Mg<sub>2</sub>ZnC<sub>3</sub>N<sub>6</sub> [C2/m, monoclinic] | hybrid DFT (HSE06) | calculated bandgap energy: 4.37 eV
Lu3YO [Pm-3m], at 0.5 GPa | DFT-PBEsol | lowest Γ-point phonon frequency excluding acoustic modes (imaginary reported as negative): 110.3 cm-1
Ga<sub>3</sub>B<sub>4</sub>P<sub>7</sub> [I-4m2, tetragonal], 3 GPa | hybrid DFT (HSE06) | lowest Γ-point phonon frequency excluding acoustic modes (imaginary reported as negative): 86.03 cm-1
Sr3SbBr3 [Pm-3m] | r2SCAN+SOC | average electron effective mass: 0.41 m0
CdZn<sub>5</sub>Se<sub>6</sub> [P-4m2, tetragonal] | DFT (r2SCAN) | lowest Γ-point phonon frequency excluding acoustic modes (imaginary reported as negative): 38.30 cm-1 | average lattice thermal conductivity at 300 K: 8.348 W/(m K) | lattice thermal conductivity perpendicular to the c axis at 300 K: 9.495 W/(m K) | κ<sub>L</sub> along the c axis at 300 K: 6.053 W/(m K) | isotopically pure lattice thermal conductivity κ<sub>pure</sub> at 300 K, averaged over x, y and z: 8.650 W/(m K); vs experimental value: CdZn5Se6 (alloy, F-43m): thermal conductivity = 3.946 W/(m K) (295 K, photopyroelectric diffusivity and effusivity)
Ag2In4Ni2BiSb3 [C2] | BEEF-vdW | DOS near E<sub>F</sub> (about ±0.4 eV): 0.500 states/eV per atom
Na<sub>2</sub>AgCl<sub>3</sub> [Immm, orthorhombic], (001) in-plane biaxial strain of +2% | PBEsol+D3(BJ) | lowest Γ-point phonon frequency excluding acoustic modes (imaginary reported as negative): 50.66 cm-1
GaO [Imm2, orthorhombic] | DFT (r2SCAN) | static dielectric constant ε<sub>0</sub>: 7.6
In<sub>5</sub>NP<sub>4</sub> [Imm2, orthorhombic] | DFT (LDA) (remark: doubtful: it includes the strain energy of another functional's geometry) | formation energy from the elements: -0.16 eV per atom
wurtzite SiGe [P63mc], at 6 GPa | Tersoff (force field) | volume per atom: 20.0 A^3/atom
tetragonal perovskite SrSnO<sub>3</sub> | rigid-ion Morse (force field) | highest Γ-point phonon frequency of the simulation cell: 860.3 cm-1
AlB2-type HfB2 [P6/mmm], -3% uniaxial strain along [11-20] | DFT-PBEsol | lowest Γ-point phonon frequency excluding acoustic modes (imaginary reported as negative): 444.2 cm-1
BaPbTi<sub>2</sub>O<sub>6</sub> [Pmm2, orthorhombic] | DFT (r2SCAN) | lowest Γ-point phonon frequency excluding acoustic modes (imaginary reported as negative): 67.36 cm-1 | average lattice thermal conductivity at 300 K: 4.101 W/(m K) | isotopically pure lattice thermal conductivity κ<sub>pure</sub> at 300 K, averaged over x, y and z: 4.109 W/(m K)
Cu<sub>6</sub>BSn<sub>2</sub> [Fm-3m, cubic] | AM05 | volume per atom: 13.4 A^3/atom
Ba<sub>3</sub>MoO<sub>6</sub> [C2/m, monoclinic] | DFT-PBEsol | m<sub>h</sub>* (harmonic average over directions): 1.767 m0 | shear modulus (VRH average): 22.05 GPa | E<sub>Hill</sub>: 61.56 GPa | ν<sub>VRH</sub>: 0.396 | polycrystalline P-wave velocity: 4.585 km s⁻¹
Al<sub>5</sub>NPAs<sub>3</sub> [Cm, monoclinic] | DFT-PBEsol (remark: doubtful) | average electron effective mass: 0.40 m0